Formula & Space group & Functional & Result & measured \\
\hline
ZrSiO$_{4}$ & Cmmm, orthorhombic & HSE06 & calculated band gap 3.0 eV & ZrSiO4 (I41/amd): band gap = 7.1 eV (estimate from synchrotron-excited luminescence spectra) \\
Mg$_{2}$Pb$_{3}$Se$_{3}$S$_{2}$ & Imm2, orthorhombic & LDA & calculated smallest direct gap 0.921 eV & - \\